DFT results

At the a learned potential, harmonic, on a structure that the potential relaxed and DFT didn't level, Mg3B5H21 (Cc) shows a MLIP-predicted lowest ω$_{opt}$(Γ) (< 0 if imaginary) of 41 cm^-1, a highest Γ-point phonon frequency without LO-TO splitting (machine-learning potential) of 2530 cm^-1, a lowest vibrational wavenumber among modes that double the unit cell (machine-learned force field, negative when imaginary) of 26 cm^-1, a highest phonon frequency from a machine-learned interatomic potential of 2534 cm^-1, a mean phonon frequency ⟨ω⟩ (MLIP) of 1090 cm^-1 and an ω$_{upper}$/ω$_{lower}$ of the lowest phonon gap (MLIP, 1 if none) of 1.08. According to DFT (r2SCAN), Gd$_2$Os$_3$Ir$_6$B$_6$ (P6/mmm) has a formation energy of -0.5 eV atom⁻¹. According to DFT (r2SCAN), ThAuIn (P6$_3$mc) has an atomic volume of 27 Å³ per atom. At the r²SCAN+U level, Ba$_3$Fe$_2$O$_6$ (Imm2) shows an atomic volume of 16 Å³ per atom. At the DFT-PBE level, CaSnGeF$_6$ (Pmn2$_1$) shows an atomic volume of 22 Å³ per atom. According to DFT (r2SCAN), AgAlB$_4$S$_8$ (C2) has a magnetic moment per atom of 0.0 μB/atom. At the DFT (r2SCAN) level, L12 TiRh$_3$ shows a magnetic moment per atom of 0.0 μB/atom. At the DFT (r2SCAN) level, MnRh2Se4 (Fd-3m) shows a calculated band gap of 0.7 eV. According to DFT (r2SCAN), Ca$_3$V$_2$O$_8$ (C2/m) has an atomic volume of 13 Å³ per atom. According to r²SCAN+U, CuFeCrO$_4$ (Imma) has an atomic volume of 10 Å³ per atom. According to DFT (r2SCAN), RbIrF4 (C2/c) has a theoretical density of 6.43 g/cm^3, an energy above the lowest-energy combination of other phases of 79 meV/atom and a cohesive energy of 3.99 eV atom⁻¹. At the GW (G0W0@r²SCAN) level, Sr$_2$LuNbO$_6$ (I4/m) shows a calculated band gap of 5.2 eV. According to r²SCAN+rVV10, K$_3$Ag$_2$Te$_6$ (I4/mmm) has an atomic volume of 32 Å³ per atom. At the r²SCAN+rVV10 level, Be(H$_2$PO$_2$)$_2$ (P4$_1$2$_1$2) shows an atomic volume of 11 Å³ per atom. When it is measured, the volume is 11.45 Å³/atom (293 K, diffraction). At the r²SCAN+rVV10 level, Tl$_4$HgTe$_2$Se (Iba2) shows a formation energy of -0.3 eV atom⁻¹. According to DFT (r2SCAN), Sc$_2$OsRh (Fm$\bar{3}$m) has a magnetic moment per atom of 0.0 μB/atom. According to DFT (r2SCAN), Zn$_2$FeTaO$_6$ (R3) has an atomic volume of 11 Å³ per atom. According to PBEsol, harmonic, BaBi$_2$Sb (P4/mmm) has a minimum PBEsol ω$_{opt}$ at Γ (< 0 if imaginary) of 44 cm^-1, an ω$_{max}$(Γ) (PBEsol, no NAC) of 121 cm^-1, a min ω$_{ph}$(q) over cell-doubling q (PBEsol, < 0 if imaginary) of -20 cm^-1, a PBEsol frequency of the most unstable phonon mode (negative, or 0 if no mode is unstable) of -20 cm^-1 and a PBEsol highest phonon frequency ω$_{max}$ of 122 cm^-1. According to DFT-PBE, TaIr (Pmma) has a theoretical density of 19.21 g/cm^3, an energy above the lowest-energy combination of other phases of 5 meV/atom, a cohesive energy of 8.33 eV atom⁻¹ and a density of states at the Fermi energy of 0.75 per eV per atom. According to DFT (r2SCAN), Ba3SiO3 (Cmce) has a theoretical density of 5.30 g/cm^3, an energy above the lowest-energy combination of other phases of 17 meV/atom and a cohesive energy of 5.27 eV atom⁻¹. According to r²SCAN+rVV10, SrMnSn (P4/nmm) has a formation energy of -0.6 eV atom⁻¹. According to hybrid DFT (HSE06), cubic CsPbF$_3$ has a calculated band gap of 3.9 eV. According to evGW0 from PBE, CaC$_2$ (C2/m) has an E$_g$^dir (evGW₀) of 5.45 eV. According to an independent-particle absorption spectrum (r²SCAN, shifted to HSE06's gap), CaTa$_2$O$_6$ (Pmc2$_1$) (gap: HSE06, wavelength: 589, thickness: 500) has a calculated offset of the absorption edge above E$_g$ of 0.32 eV, a polarization anisotropy of the absorption onset of 0.21 eV, a linear absorption coefficient at a wavelength of 589 nm of 0.00 per μm, a photovoltaic efficiency limit for an absorber thickness of 500 nm of 0.0 %, a RI at 589 nm of 2.13 and a birefringence (λ = 589 nm) of 0.021. According to DFT (r2SCAN), U3Ir4Ge4 (Immm) has a theoretical density of 14.08 g/cm^3, a cohesive energy of 6.17 eV atom⁻¹ and a density of states at the Fermi energy of 0.529 per eV per atom. At the r²SCAN+U level, rutile NiF2 (P42/mnm) shows a calculated band gap of 4.8 eV. As measured, it has a band gap of 9.0 eV. According to r²SCAN+rVV10, SrSnCl$_4$ (Pmc2$_1$) has an atomic volume of 25 Å³ per atom. According to hybrid DFT (HSE06), LiCuPaO$_4$ (Imma) has a calculated direct band gap of 4.01 eV. At the DFT (r2SCAN) level, uranium niobium nitride (UNbN₂) (#166) shows a magnetic moment per atom of 0.5 μB/atom. At the r²SCAN+U+rVV10 level, Rb$_4$Mn$_3$Br$_{12}$ (C2/m) shows a theoretical density of 4.16 g/cm^3. At the DFT-PBE level, Sc$_4$Pt$_6$Al$_7$ (Im$\bar{3}$m) shows a formation energy of -0.9 eV atom⁻¹. According to PBEsol+DMFT at 600 K with a fixed double counting, MnTlAs (P4/nmm) (double counting: fixed, kelvin: 600) has a magnetic-ion contribution to the states at the poorer edge of the DMFT gap (0 if there is no gap or a wide band sets it) of 0.0 %.